{"compound": "TeZn", "space_group": "P63mc", "system": "+1.5% uniaxial strain along [11-20]", "experiment": "unstrained TeZn (F-43m): electron mass = 0.13 m_e", "method": "PBE", "electron effective mass [m_e]": 0.09}
{"compound": "O4TiW", "space_group": "Cmmm", "method": "PBEsol", "density of states within about 0.2 eV of the Fermi level [states/eV per atom]": 0.584}
{"compound": "w-AlN", "system": "on the lattice of GaN", "experiment": "unstrained AlN (P63mc): Poisson's ratio = 0.24 (ceramic, substrate material), longitudinal speed of sound = 10.92 km/s (single crystal, average of measured single-crystal elastic constants), transverse speed of sound = 6.4 km/s (from the single-crystal elastic constants), Debye temperature = 1150 K (298 K); unstrained AlN (wurtzite, P63mc): C44 = 124 GPa", "method": "PET-OMAD-S (machine-learned potential)", "elastic constant C44 [GPa]": 101.3, "Poisson's ratio (Hill average)": 0.183, "longitudinal speed of sound in a polycrystal [km/s]": 9.858, "transverse speed of sound in a polycrystal [km/s]": 6.137, "elastic Debye temperature [K]": 895.2}
{"compound": "Mo2Se5Te3W2", "space_group": "P3m1", "system": "-3% uniaxial strain along [11-20]", "method": "r²SCAN+rVV10", "computed smallest direct gap [eV]": 0.782}
{"compound": "C3GeSn4", "space_group": "P3m1", "system": "-0.75% biaxial strain in the (11-20) plane", "method": "PBEsol", "strain normal to the (11-20) plane [%]": 0.848}
{"compound": "AlIn2O4Sc", "space_group": "P-3m1", "method": "r²SCAN", "formation energy [eV/atom]": -2.50}
{"compound": "TaNb2AsO10", "space_group": "Pm", "system": "-3% uniaxial strain along [010]", "method": "r²SCAN", "hole mass (harmonic mean over directions) [m_e]": 1.819, "energy relative to the unstrained cell [meV/atom]": 8.571, "uniaxial stress, positive in tension [GPa]": -6.722}
{"compound": "In2S4Zn", "system": "two-dimensional crystal, +1.5% uniaxial strain along a shortest lattice vector", "method": "LDA", "mean distance to the nearest neighbour [Å]": 2.392, "height between the outermost atoms [Å]": 9.251, "shortest distance from In to its first shell of neighbours [Å]": 2.385, "longest distance from In to its first shell of neighbours [Å]": 2.721, "transverse strain in the plane [%]": -0.791}
{"compound": "CoFeNi", "space_group": "P3m1", "experiment": "CoFeNi (Fm-3m): shear modulus = 60 GPa (polycrystal), Young's modulus = 162 GPa (polycrystal)", "method": "PET-OMat-S (machine-learned potential)", "shear modulus (Hill average) [GPa]": 56.37, "Young's modulus (Hill average) [GPa]": 152.1, "elastic constant C11 [GPa]": 289.3, "elastic constant C12 [GPa]": 138.9, "elastic constant C13 [GPa]": 84.43, "elastic constant C33 [GPa]": 316.0}
{"compound": "MoCo2B4", "space_group": "Immm", "system": "-3% uniaxial strain along [001]", "experiment": "unstrained MoCo2B4 (Immm): volume = 8.34 Å³/atom (diffraction)", "method": "LDA", "volume [Å³/atom]": 7.7}
{"compound": "MgO4Sc2", "space_group": "I4/mmm", "method": "r²SCAN+rVV10", "computed smallest direct gap [eV]": 3.474}
{"compound": "layered perovskite Sr2RuO4", "space_group": "I4/mmm", "system": "-2.4% biaxial strain in the (001) plane", "method": "revPBE", "density of states within about 0.2 eV of the Fermi level [states/eV per atom]": 0.428}
{"compound": "KInSTe", "space_group": "Pmm2", "method": "PET-OMAD-S (machine-learned potential)", "lowest optical phonon at the zone centre (negative if imaginary) [cm⁻¹]": 13.26}
{"compound": "Mo3Se12W", "system": "two-dimensional crystal", "method": "PBE", "work function [eV]": 4.97}
{"compound": "AsCu4Sb", "space_group": "P4mm", "method": "AM05", "remark": "doubtful: it includes the strain energy of another functional's geometry", "formation energy [eV/atom]": 0.07}
{"compound": "HgMgS2", "space_group": "R3m", "method": "GW (G0W0@PBEsol)", "computed smallest direct gap [eV]": 1.456}